DFT results

Hf2TcIr (Fm-3m)
functional: r2SCAN, harmonic
softest optical mode frequency at the Γ point (r2SCAN, negative for an unstable mode): 151 cm^-1
highest zone-centre mode frequency from r²SCAN, neglecting LO–TO splitting: 206 cm^-1
lowest cell-doubling phonon frequency (r2SCAN, negative if imaginary): 98 cm^-1
frequency of the most unstable phonon mode from r2SCAN (negative, or 0 if all modes are stable): 0 cm^-1
highest r2SCAN phonon frequency: 227 cm^-1
mode-averaged phonon frequency ω_avg from the r2SCAN meta-GGA: 152 cm^-1

Li3In2 (R-3m)
functional: r2SCAN
cell volume per atom: 18.9 Å³/atom
experiment: volume = 19.18 Å³/atom (diffraction)

L21 Fe2VSi
functional: r2SCAN, from the optical spectrum
conduction-electron plasma energy: 3.83 eV

B2 YIr (#221)
functional: r2SCAN
ΔHf: -0.86 eV atom⁻¹
experiment: formation enthalpy = -0.683 eV/atom (powder, direct synthesis calorimetry at 1473 K)

Rh6PbAs4 (#187)
functional: r2SCAN
magnetic moment: 0.00 Bohr magnetons per atom

Pb7GeS8 (#198)
functional: r2SCAN+rVV10
magnetic moment: 0.00 Bohr magnetons per atom

AgMgInCl6 (#149)
functional: r2SCAN, averaged at 300 K
direction-averaged hole mass: 2.75 m0

RbICl2 (R-3m)
functional: r2SCAN+rVV10
maximum eigenvalue of the hole effective-mass tensor: 2.04 m0
energy separation between the highest and second-highest valence bands at the VBM k-point: 0.98 eV
minimum interband spacing to the next-higher band over near-edge electron states: 3.42 eV
minimum splitting between the top two valence bands near the VBM: 0.36 eV
magnitude of the exchange splitting of the conduction band edge: 0.00 eV
abs(Ev↑ − Ev↓): 0.00 eV